First-principles data

Cu2TlAlSe4 in Fmm2 | DFT (r2SCAN) | calculated band gap 0.00 eV
C2H8CdI2N4Se2 in P21/c | DD-RSH-CAM | calculated band gap 5.22 eV
Mg6Te5Se in C2/m, -1.2% uniaxial strain along [010] | DFT (r2SCAN) | calculated band gap 0.99 eV
Sc5GeSeS4 in C2/m, +2.4% biaxial strain in the (010) plane | DFT (LDA) | calculated band gap 0.00 eV
ZrRb2Br5Cl in I4mm | WC | calculated band gap 2.72 eV
SNF in P-421c, at 3 GPa | r2SCANh | calculated band gap 4.44 eV
Bi3S3O2 in I4/mmm, at 2 GPa | GW (G₀W₀@HSE06) | calculated band gap 0.87 eV
HfRu4Ge3 in Pmmm | AM05 | calculated band gap 0.00 eV
Pb3SnHgS5 in R3m | evGW0@r2SCAN | calculated band gap 0.69 eV
VNbY2O8 in I-4m2, -0.5% biaxial strain in the (110) plane | hybrid DFT (HSE06) | calculated band gap 5.05 eV
HgSrAs in P-6m2 | DFT (PBEsol) | calculated band gap 0.00 eV
LaIrAs in I41md, -4.5% uniaxial strain along [100] | optB88-vdW | calculated band gap 0.00 eV; vs observed: unstrained LaIrAs (I41md): band gap = 0 eV (a metal, no gap)
wurtzite aluminum phosphide, -2.25% biaxial strain in the (0001) plane | DFT (LDA) | calculated band gap 1.72 eV; vs observed: unstrained AlP (zincblende, F-43m): band gap = 2.45 eV (298 K, indirect)
H4CuO2Cl2 in Pmna | rev-vdW-DF2 | calculated band gap 0.57 eV
Al5AgTi4 in P4/mmm, +0.8% uniaxial strain along [001] | hybrid DFT (HSE06) | calculated band gap 0.00 eV
Ru5WSi4 in P4/mmm | DFT (PBEsol) | calculated band gap 0.00 eV
strontium disulfide in Pnma | DFT (r2SCAN) | calculated band gap 1.25 eV; vs observed: SrS2 (C2/c): band gap = 2.47 eV (nanostructure, diffuse reflectance)
AuAgPt6 in P4/mmm, +3% biaxial strain in the (001) plane | hybrid DFT (HSE06) | calculated band gap 0.00 eV
CdPb3SSe3 in P4mm, +1% biaxial strain in the (001) plane | vdW-DF2 (remark: doubtful: the gap is so narrow that the bands may be crossed or inverted) | calculated band gap 0.02 eV
PdZr6Se2 in P-62m | N12 | calculated band gap 0.00 eV
C3H3ClN2O3 in P21/m | HSE12+SOC | calculated band gap 4.66 eV
ZnMgSrF6 in P312, -1% biaxial strain in the (0001) plane | hybrid DFT (HSE06) | calculated band gap 7.77 eV
Sn2TiS4Se2 in Cm | r2SCAN+D3(BJ) | calculated band gap 0.41 eV
Fe3As in P63/mmc, spins 120° order | DFT (PBEsol) | calculated band gap 0.00 eV
MoFeCa2O6 in P4/mmm, on the lattice of Sr2FeMoO6 | vdW-DF | calculated band gap 0.00 eV
GaAlAu2Se4 in I222, on the lattice of Au2AlGaS4 | evGW@r2SCAN | calculated band gap 1.02 eV
Sn4GeSi3 in P3m1, at 2 GPa | DFT (r2SCAN) | calculated band gap 0.00 eV
YFeB in P4/nmm, +1% biaxial strain in the (001) plane | PBEsol+DMFT | calculated band gap 0.00 eV
Ni2Cu2ScLa in P-3m1 | OFR2 | calculated band gap 0.00 eV
GaInS2 in P3m1 | rev-vdW-DF2 | calculated band gap 0.82 eV
Sn2AuMg in Cmcm | hybrid DFT (HSE06) | calculated band gap 0.00 eV
CuMnSc2Si4 in Amm2, -2.4% biaxial strain in the (001) plane | BEEF-vdW | calculated band gap 0.00 eV